DFT results

formula	space group	system	measured	theory	remark	result
Sr2TaN3	#36	-	-	DFT-r2SCAN	signs depend on the cell's orientation	ionic contribution to the electro-optic coefficient r33 1.20 pm/V; ionic contribution to the electro-optic coefficient r23 -0.73 pm/V; ionic contribution to the electro-optic coefficient r42 -0.66 pm/V; ionic contribution to the electro-optic coefficient r13 -0.71 pm/V; ionic contribution to the electro-optic coefficient r51 -0.27 pm/V
α-MoSi2	#139	-	-	HSE06 with spin–orbit coupling	-	σ/τ at zero doping and T = 300 K 93 ×10¹⁸ per Ω m s; σ/τ at zero doping and T = 600 K 94 ×10¹⁸ per Ω m s; σ/τ at zero doping and T = 900 K 94 ×10¹⁸ per Ω m s
TaS3	#11	-	-	r²SCAN+rVV10	-	Ta RMS displacement per axis at 298 K 0.069 Å; S RMS displacement per axis at 298 K 0.083 Å
MnFe(PO4)2	#31	-	-	r²SCAN+U	-	phonon free energy F_ph(50 K) 92 meV atom⁻¹; phonon free energy F_ph(100 K) 91 meV atom⁻¹; phonon free energy F_ph(200 K) 84 meV atom⁻¹; phonon free energy F_ph(298 K) 71 meV atom⁻¹; phonon free energy F_ph(600 K) 1 meV atom⁻¹; phonon free energy F_ph(1000 K) -143 meV atom⁻¹
MnTiO3-II	-	-	MnTiO3 (ilmenite, R-3): highest zone-centre phonon = 684 cm⁻¹ (ceramic, 300 K, Raman spectroscopy)	r²SCAN+U	without LO-TO splitting	ω_max(Γ) 773 1/cm
Mg8B5N10I	Imma	-	-	DFT-r2SCAN	-	constant-volume specific heat capacity at 298 K 0.770 J/g·K
BiVO4	#5	-	BiVO4 (C2/c): highest zone-centre phonon = 831 cm⁻¹ (295 K, Raman scattering)	DFT-r2SCAN	without LO-TO splitting	ω_max(Γ) 861 1/cm
Ba2CaWN4	Fddd	electrons	-	r²SCAN with spin–orbit coupling	-	Seebeck coefficient S at T = 900 K and doping concentration 1e+18 cm⁻³ -729 uV/K; Seebeck coefficient S at T = 900 K and doping concentration 1e+19 cm⁻³ -531 uV/K; Seebeck coefficient S at T = 900 K and doping concentration 1e+20 cm⁻³ -334 uV/K; Seebeck coefficient S at T = 900 K and doping concentration 1e+21 cm⁻³ -141 uV/K